CuAu-ordered In0.5Ga0.5P in No. 115 by PET-OMat-S (machine-learned potential) => average volume per atom 23.6 Å3/atom
Cd2CrO4 in No. 55 by PBE+U => formation energy -1.60 eV/atom
ScInAlN3 in No. 156 by r2SCANh => computed Eg^dir 3.467 eV
ZrNCl, sheet by revPBE => computed VBM–CBM gap 1.83 eV
L12 Mg3Sn by MACE-MPA-0 (machine-learned potential) (remark: without LO-TO splitting) => highest phonon wavenumber at q = 0 (without LO–TO splitting) 216 cm⁻¹
ordered Sn0.5Si0.5O2 in No. 65, under biaxial strain of -1.5% in the (001) plane by DFT (PBE) => E_strain 6.050 meV atom⁻¹, mean in-plane stress σ∥ (positive = tensile) -6.130 GPa
PbSnSSe in No. 38, 6 GPa by PET-OMat-S (machine-learned potential) => average volume per atom 24.1 Å3/atom
Y3O4Cl in No. 123 by DFT (PBE) => reciprocal of the direction-averaged inverse hole effective mass 1.148 mₑ
CaCdCo2Al8 in No. 65 by DFT (PBE) => formation energy -0.28 eV/atom
ordered Ge1.5Si1.5N4 in No. 146, +1% [0001] uniaxial strain, lateral dimensions fixed by HSE06@PBE => computed VBM–CBM gap 4.17 eV
vacancy-ordered double perovskite Cs2PtCl6, under biaxial strain of -0.75% in the (001) plane by DFT (PBEsol) (remark: without LO-TO splitting) => highest phonon wavenumber at q = 0 (without LO–TO splitting) 334 cm⁻¹ [expt.: unstrained Cs2PtCl6 (Fm-3m): highest zone-centre phonon = 338.9 cm⁻¹ (low-temperature Raman)]
gamma TiAl, 9 GPa by DFT (PBEsol) => volumetric strain -6.365 %
TiVSi2 in No. 25, under biaxial strain of -1.2% in the (010) plane by r2SCAN meta-GGA => average volume per atom 13.5 Å3/atom
LaOF in No. 216 by DFT (PBEsol) => crystal density 6.271 g/cm3, average nearest-neighbor distance ⟨dNN⟩ 2.464 Å, lattice parameter along the a axis 5.690 Å, d_min(La–any atom) 2.464 Å [expt.: LaOF (CaF2 type, Fm-3m): density = 6 g/cm³ (X-ray density from lattice constants, X-ray diffraction)]
white tin (Sn) by GFN1-xTB (tight binding) => minimum optical phonon frequency ω_min at the Γ point (imaginary modes negative) -53.80 cm⁻¹
stishovite (SiO2) by rigid-ion Morse (force field) => ΔE relative to C2221 195.7 meV atom⁻¹
CdZn3SO3 in No. 6, under biaxial strain of -0.75% in the (001) plane by DFT (PBEsol) => maximum first-shell Cd–neighbour separation r_max 2.562 Å, lattice strain Δd/d0 of the (001) planes 0.778 %
BAlNP in No. 160, under biaxial strain of +2% in the (0001) plane by HSE06@PBE => computed VBM–CBM gap 1.79 eV
omega-phase Ti, -0.5% [11-20] uniaxial strain by PET-OMAD-S (machine-learned potential) => minimum optical phonon frequency ω_min at the Γ point (imaginary modes negative) 107.1 cm⁻¹
ordered Sr0.5Ca0.5O in No. 166 by r2SCAN meta-GGA => minimum optical phonon frequency ω_min at the Γ point (imaginary modes negative) 140.1 cm⁻¹
NaBaZrBiO6 in No. 216, under biaxial strain of -2.4% in the (001) plane by PET-MAD-S 1.6+D3(BJ) (machine-learned potential) => average volume per atom 13.8 Å3/atom
W2RhCo5 in Amm2, +2% biaxial strain in the (100) plane by DFT (PBEsol) => lattice parameter along the a axis 4.042 Å, unit-cell edge length b 5.263 Å, cell length c 9.006 Å, crystal density 13.27 g/cm3, average nearest-neighbor distance ⟨dNN⟩ 2.502 Å, shortest W–neighbor distance in the first coordination shell 2.501 Å
CoNi3Ge2Si2 in No. 6, -3% [010] uniaxial strain by DFT (PBEsol) => average volume per atom 12.3 Å3/atom
CoNi3Si8 in No. 221 by DFT (PBE) => average volume per atom 13.1 Å3/atom
Ag2H2OS in No. 6 by DFT (PBE) => crystal density 4.731 g/cm3, average nearest-neighbor distance ⟨dNN⟩ 1.564 Å, lattice parameter along the a axis 4.478 Å, unit-cell edge length b 4.234 Å, cell length c 4.939 Å, angle β between the conventional lattice vectors a and c 95.03 degrees
Hf5ZrN6 in No. 189, +1.5% [0001] uniaxial strain by CHGNet 0.3.0 (machine-learned potential) => E_strain 1.915 meV atom⁻¹, uniaxial tensile stress (negative in compression) 3.519 GPa
Fe2RuZn in No. 225 by DFT-LDA => magnetization M 1.36 μB/atom
Sb4S3Se3 in P21/m, +1% biaxial strain in the (001) plane by rSCAN => reciprocal of the direction-averaged inverse hole effective mass 0.905 mₑ
PtPd3GeSi3 in No. 6 by PET-OMat-S (machine-learned potential) => B0 143 GPa
CuZn2AlSe4 in No. 121 by DFT (PBE) => formation energy -0.67 eV/atom
Na5Sr2Bi3 in I4/mmm by r2SCAN+rVV10 (remark: doubtful: it includes the strain energy of another functional's geometry) => formation energy -0.64 eV/atom
Ga2O3 in No. 160, lattice fixed to that of Al2O3 by GLLB-SC => computed Eg^dir 5.154 eV [expt.: unstrained Ga2O3 (β, C2/m): smallest direct gap = 4.9 eV (ARPES)]